When In3GaTe2S2 (P3m1) (+0.75% biaxial strain in the (0001) plane) is calculated with PET-MAD-S 1.6+D3(BJ) (machine-learned potential), the V/N is 29.7 Å³/atom. When InGa2N3 (Imm2) is calculated with r2SCAN meta-GGA, the V/N is 12.7 Å³/atom. We ran SevenNet-l3i5 (machine-learned potential) on ScCu2AlO4 (P-3m1) and found that its V/N is 11.6 Å³/atom. When 2H-barium manganite (P6_3/mmc) is calculated with DFT (PBEsol) (remark: not the ground state), the V/N is 13.5 Å³/atom. When BaMnO3 (P63/mmc) is measured, the volume is 13.54 Å³/atom (diffraction).